First-principles data

* Na4CrPtF12 (space group R-3m): GGA-PBE largest atomic spin magnetic moment 1.603 μ_B
* Ru2FePb (space group Fm-3m): GGA-PBEsol largest atomic spin magnetic moment 3.138 μ_B, Poisson's ratio (Voigt–Reuss–Hill average) 0.339, polycrystalline longitudinal elastic wave velocity v_l 4.929 km/s, shear sound speed (polycrystalline) 2.432 km/s, θ_D^el 328.1 K
* Ni2Cu9In9 (space group P2/m): GGA-PBE largest atomic spin magnetic moment 0.000 μ_B
* Gd5Fe4Ni2In11 (space group Cmmm): PBE+U largest atomic spin magnetic moment 7.040 μ_B
* CuFeSeTe (space group Pmm2), -1.6% equibiaxial strain in (001): rev-vdW-DF2 largest atomic spin magnetic moment 2.782 μ_B, E(ε) − E(0) 2.651 meV per atom, mean in-plane normal stress in the tension-positive convention -1.112 GPa
* AgCuCr2O4 (space group C2/m), applied [100]–[010] shear of +2.25%: PBE+rVV10L+U largest atomic spin magnetic moment 2.918 μ_B
* O3-KCrS2, ↑↓↑↓ spin stacking of (10-10) planes: r²SCAN largest atomic spin magnetic moment 2.986 μ_B, total energy with respect to the ferromagnetically initialized calculation 43.96 meV per Cr atom [experiment: KCrS2 (R-3m): ordered moment = 3.04 μB (for Cr, by neutron scattering)]
* ZrCrTl (space group P6_3/mmc): GGA-PBE largest atomic spin magnetic moment 3.260 μ_B
* Ta3CoAl2C (space group Fd-3m): GGA-PBE largest atomic spin magnetic moment 0.000 μ_B
* TiBr2 (space group Fm-3m): LDA largest atomic spin magnetic moment 1.940 μ_B
* VOBrI, sheet: HSE largest atomic spin magnetic moment 1.163 μ_B
* Sr3FeN3 (space group P6_3/m), in the Ba3FeN3 lattice: GGA-PBEsol largest atomic spin magnetic moment 1.608 μ_B
* EuCo2Al9 (space group P6/mmm), P = 10 GPa: GGA-PBE largest atomic spin magnetic moment 6.564 μ_B
* Tl2NiSi2O6 (space group Fdd2): PBE+U largest atomic spin magnetic moment 1.800 μ_B
* Ruddlesden-Popper BaLa2Fe2O7: r²SCAN largest atomic spin magnetic moment 3.950 μ_B
* Sb2RuFeO6 (space group R3): HSE (remark: doubtful) largest atomic spin magnetic moment 4.156 μ_B